Simulation summary

hybrid DFT (HSE06) predicts that W₄Mo₃ (R3̄m, No. 166) has an electronic DOS in a window of about ±0.2 eV centered on the Fermi energy of 0.364 states/eV per atom.
Experiment gives PuSe (Fm-3m) a volume of 24.05 Å³/atom (diffraction). MS0 predicts that CsCl-type PuSe has an average volume per atom of 22.1 Å3/atom.
LAK gives C11b Ti₂Pd (under uniaxial strain of +1.5% in the [001] direction, other dimensions fixed) a calculated band gap of 0.00 eV.
r2SCAN+D3(BJ) predicts that C₁₀H₈As₃O₆V (C2, No. 5) has an average first-shell bond length around the As site of 1.621 Å.
MACE-MPA-0 (machine-learned potential) predicts that UZr₂O₆ (C2/m, No. 12) (remark: without LO-TO splitting) has a highest-frequency Γ mode without LO–TO splitting of 611 1/cm.
DFT (PBEsol) gives Ba₂Cu₂Cd₂O₅ (C2/m, No. 12) an average volume per atom of 14.9 Å3/atom.
Experimentally, TeO3 (VF3-type rhombohedral (phase I, beta-TeO3), R-3c) has a band gap of 3.25 eV (powder). DFT (LDA) gives TeO₃ (Ama2, No. 40) a calculated band gap of 0.91 eV.
HSE06+BSE predicts that Zn3Al3Si2TaO14 (P321) has a binding energy of the lowest zero-momentum exciton of 0.805 eV, a lowest bright exciton energy of 4.567 eV and an index of refraction at 589 nm (excitons included) of 1.887.
DFT (PBEsol) predicts that Gd3RuO7 (Cmcm) (-2.25% biaxial strain in the (010) plane) has a longest O–X distance (X = first-shell neighbor) of 2.280 Å and a lattice strain perpendicular to the (010) planes of 2.227 %.
AM05 predicts that LaInS₂ (R3̄m, No. 166) (at 1 GPa) has an electron band mass of 1.15 m0.
DFT (r2SCAN) predicts that Mg3S2Te (P63mc) has a reciprocal of the direction-averaged inverse hole effective mass of 0.515 m0, a polycrystalline shear modulus in the Voigt-Reuss-Hill approximation of 17.65 GPa, a VRH-averaged elastic modulus E of 47.37 GPa, an elastic stiffness constant C11 of 76.61 GPa and an elastic stiffness constant C12 of 39.99 GPa.
DD-r2SCANH predicts that LaTaO₄ (Pbca, No. 61) (+2.4% (001) biaxial strain, out-of-plane dimension fixed) has a calculated smallest valence-to-conduction band gap at the same k-point of 5.324 eV.
DFT (PBEsol) predicts that Rb2MnH4 (I4/mmm) (on the lattice of Rb2MgH4) has a magnetization M of 0.68 μB/atom.
DFT (r2SCAN) predicts that Rh₇Ge (Pmm2, No. 25) (in the Co₇Ge lattice) has an electronic DOS in a window of about ±0.2 eV centered on the Fermi energy of 0.859 states/eV per atom.
MS0 predicts that Pd₃NiAu₂ (P4/mmm, No. 123) (in the Pd₃NiCu₂ lattice) has an electronic DOS in a window of about ±0.2 eV centered on the Fermi energy of 0.539 states/eV per atom, an electron spin polarization in an energy window around E_F of -36.19 % and a largest atomic spin magnetic moment of 1.043 μ_B.
RPA@r2SCAN predicts that W₂MoNi (Fm3̄m, No. 225) has an E_f of 0.29 eV per atom.